crystal & space group & functional & remark & ΔE$_f$ [eV/atom] & measured \\
\hline
monoclinic Sn$_4$Ni$_3$ & C2/m & rev-vdW-DF2 & - & -0.2 & formation enthalpy -177.3 kJ/mol \\
CdI2-type FeI$_2$ & - & PBE0 & - & -0.7 & formation enthalpy -104.6 kJ/mol (C6, 298 K) \\
cubic Laves phase Rh$_2$Ho & - & vdW-DF2 & - & -0.8 & - \\
pyrite-type RuS2 & Pa-3 & MS2 & - & -0.6 & formation enthalpy -48.1 kcal/mol (298 K) \\
monoclinic Co$_2$Na$_7$O$_6$ & C2/c & r2SCAN & - & -1.4 & - \\
thenardite-type Ag$_2$SO$_4$ & - & optB88-vdW & - & -0.9 & formation enthalpy -716 kJ/mol (298.15 K, evaluated thermochemical table) \\
orthorhombic SiP & - & MACE-MPA-0 (a learned potential that was trained on PBE), at its own relaxed structure and not DFT's & - & -0.2 & formation enthalpy -62 kJ/mol (298 K, relative to white phosphorus) \\
orthorhombic FeKO$_2$ & Pbca & r2SCAN0 & - & -2.0 & formation enthalpy -691 kJ/mol (298 K, thermochemical tables) \\
Ba3Sr2Ti5O15 & C2/m & r2SCAN+D3 & - & -3.5 & - \\
Pd(IO₃)₂ & No. 61 & r2SCAN & - & -0.3 & - \\
1T-CrTe2 & P-3m1 & PBE & - & -0.2 & - \\
Ba6SbB3S12 & P21/c & rev-vdW-DF2 & - & -1.5 & - \\
ilmenite-type TiNiO$_3$ & - & PBE0 & - & -2.5 & formation enthalpy -1202.4 kJ/mol, or -2.4924 eV/atom (298 K) \\
tetragonal ZnEu$_2$Ge$_2$OS$_6$ & P-42$_1$m & LDA & - & -1.3 & - \\
L21 MnFe$_2$Si & - & PBE0 & - & 0.0 & - \\
trigonal ZnMn$_2$As$_2$ & P-3m1 & r2SCAN+D4 & - & -0.3 & - \\
inverse spinel NiFe2O4 & Imma & r2SCAN+D4 & - & -1.6 & NiFe2O4 (trevorite, Fd-3m): formation enthalpy -1070.5 kJ/mol (298 K) \\
wurtz-stannite ZnCu$_2$SiS$_4$ & - & B3LYP & - & -0.7 & - \\
C15 ZrFe2 & Fd-3m & revPBE+D3 & - & -0.3 & formation enthalpy -75 kJ/mol (298.15 K, value recommended from a review of earlier thermodynamic measurements) \\
α-Na$_3$PS$_4$ & - & vdW-DF2 & - & -1.0 & - \\
D022 VPt3 & I4/mmm & rVV10 & - & -0.4 & formation enthalpy -110 kJ/mol (direct synthesis calorimetry at 1473 K) \\
tetragonal SrO$_2$ & I4/mmm & BLYP & - & -2.0 & formation enthalpy -630.9 kJ/mol (298 K) \\
wolframite-type MgWO4 & P2/c & PBE & - & -2.4 & formation enthalpy -345.2 kcal/mol (298 K) \\
rutile-type CrO$_2$ & - & BEEF-vdW & - & -1.9 & formation enthalpy -599 kJ/mol (298 K, thermochemical tables) \\
α-Bi$_2$O$_3$ & P2$_1$/c & B3LYP & - & -1.2 & formation enthalpy -573.9 kJ/mol, or -1.19 eV/atom \\
hexagonal MnBaO$_3$ & P6$_3$mc & PBE+D3 & - & -2.4 & - \\
Heusler MnCo$_2$Ge & - & AM05 & - & -0.3 & formation enthalpy -127 kJ/mol (give or take 0.031, at 298 K, by direct synthesis calorimetry) \\
Magnéli phase Ti$_4$O$_7$ & - & LDA & - & -3.4 & formation enthalpy -3389.6 kJ/mol (298 K) \\
monoclinic CrPbO$_4$ & P2$_1$/c & r2SCAN & - & -1.8 & formation enthalpy -217.7 kcal/mol, or -1.573 eV/atom (298 K) \\
CaZn2P2 & P-3m1 & HSE06 & - & -0.8 & - \\
YAl2 & Fd-3m & PBE & - & -0.5 & formation enthalpy -151 kJ/mol (298 K) \\
monoclinic Hg$_3$Tl$_2$S$_4$ & C2/c & BLYP & it relaxed far from the starting structure & -0.2 & - \\